Calculations on beta-SnS (-0.8% uniaxial strain along [010]) with TASK yield a calculated minimum direct energy gap of 1.528 eV. In the lab, unstrained SnS (alpha-SnS, orthorhombic Pnma) shows a smallest direct gap of 1.3 eV (single crystal, 300 K, spectroscopic ellipsometry).

Calculations on CsAlS2 in Immm, orthorhombic (at 8 GPa) with MACE-MPA-0 (machine-learned potential) yield a volume per atom of 24.2 Å^3/atom.

With MS-PBEl, we obtain for PbCl2F in I4/mmm a formation enthalpy of -1.11 eV atom⁻¹.

With AM05, we obtain for AuAg4In in Cmmm, orthorhombic (remark: doubtful: it includes the strain energy of another functional's geometry) a formation enthalpy of -0.08 eV atom⁻¹.

With r2SCAN, we obtain for antifluorite Mg2Ge an a of 6.354 Å, a crystal density of 3.139 g cm⁻³, a nearest-neighbor distance averaged over all atoms of 2.752 Å and a smallest separation between any magnesium atom and another atom of 2.752 Å. As measured, it has a = 6.38 Å (antifluorite, 298 K) and a density of 3.09 g/cm³ (298 K).

Calculations on Hf5ZrO3 in R3, rhombohedral with r2SCAN yield a formation enthalpy of -1.87 eV atom⁻¹.

Calculations on Ga4TiO8 in C2/m with r2SCAN yield a volume per atom of 11.2 Å^3/atom.

Calculations on Ni2CoGaO6 in R3 (+2% biaxial strain in the (0001) plane) with r2SCAN yield a relative change in the (0001) interplanar spacing of -1.793 %.

With PBEsol, we obtain for Fe6PtPdAg2 in P4mm, tetragonal (on the lattice of Fe6PtPdNi2) a nearest-neighbor distance averaged over all atoms of 2.503 Å and a mean distance between the silver site and the 12 closest atoms of 2.631 Å.

With PBEsol, we obtain for CuIn2SbSe2 in I-4m2, tetragonal a shear modulus (VRH average) of 19.69 GPa, an aggregate Young's modulus Y (VRH) of 52.64 GPa, an elastic tensor component C11 of 89.16 GPa, an elastic tensor component C12 of 30.63 GPa, an elastic tensor component C13 of 45.34 GPa and an elastic tensor component C33 of 64.74 GPa.

Calculations on Mo2Ir3Zn in P4/mmm, tetragonal with MACE-MPA-0 (machine-learned potential) yield a volume per atom of 14.7 Å^3/atom.

With PBEsol+SOC, we obtain for MnNi10 in C2/m, monoclinic a D(E) averaged from about 0.4 eV below to about 0.4 eV above E_F of 1.446 states/eV per atom, a largest local spin magnetic moment μ_spin of 3.024 μ_B and a largest orbital moment magnitude on any atom of 0.048 μ_B.